Compound & Symmetry & lab value & Method & Remark & Atomic volume [A^3/atom] \\
\hline
orthorhombic PSi & Cmc2$_1$ & volume = 20.64 Å³/atom (293 K, diffraction) & BEEF-vdW & - & 22.4 \\
YCo3B2 & P6/mmm & volume = 11.18 Å³/atom (diffraction) & r2SCAN+D4 & - & 10.7 \\
ISbTe & C2/m & volume = 34.63 Å³/atom (diffraction) & PBE0 & - & 38.2 \\
huntite-type B$_4$Fe$_3$GdO$_{12}$ & - & volume = 9.87 Å³/atom (297 K, diffraction) & r2SCAN+D4 & - & 10.0 \\
UAs2 & P4/nmm & volume = 21.15 Å³/atom (diffraction) & PBE & - & 21.2 \\
B$_6$Yb & Pm$\bar{3}$m & - & vdW-DF3-opt2 & - & 9.9 \\
alpha-Na2B4O7 & P-1 & volume = 11.34 Å³/atom (298 K, diffraction) & r2SCAN+rVV10 & - & 11.0 \\
PdTe$_2$ & P$\bar{3}$m1 & volume = 23.90 Å³/atom (113 K, diffraction) & PBE+D3 & - & 23.9 \\
LaAgSb2 & P4/nmm & - & optB86b-vdW & - & 26.2 \\
NiS$_5$Ta$_2$ & Cmcm & - & PBE & - & 22.7 \\
covellite CuS & - & volume = 16.96 Å³/atom (295 K, diffraction) & PET-OMATPES (a learned potential that was trained on r2SCAN), at its own relaxed structure and not DFT's & - & 16.7 \\
KOH & P21/c & volume = 14.04 Å³/atom (diffraction) & r2SCAN & - & 13.6 \\
CeSn$_3$ & Pm$\bar{3}$m & volume = 26.14 Å³/atom (diffraction) & revPBE+D3 & - & 24.8 \\
CdI2-type Br$_2$Co & - & - & HSE06+D3 & D3 may have made this false & 23.9 \\
α-H$_2$Mg & P4$_2$/mnm & volume = 10.27 Å³/atom (diffraction) & vdW-DF2 & - & 10.3 \\
Br$_3$Mo & Pmmn & volume = 28.53 Å³/atom (diffraction) & r2SCAN+rVV10 & - & 28.7 \\
K$_2$O$_2$ & Cmce & volume = 19.10 Å³/atom (diffraction) & LDA & - & 17.3 \\
L12 AlNi$_3$ & - & - & HSEsol & - & 10.8 \\
C$_2$LaNi & Amm2 & - & PBE & - & 14.0 \\
Na$_6$OS$_8$Si$_3$ & P2$_1$/c & - & HSE06 & - & 22.4 \\
C15 HfV$_2$ & Fd$\bar{3}$m & volume = 16.54 Å³/atom (diffraction) & r2SCAN+D3 & - & 16.3 \\
K$_6$P$_5$S$_{20}$Yb$_3$ & C2/c & - & PBE & - & 29.8 \\
H-phase AlCTi$_2$ & - & - & MS2 & - & 13.8 \\
T′-phase CuNd2O4 & - & volume = 13.45 Å³/atom (20 K, diffraction) & MS2 & - & 13.5 \\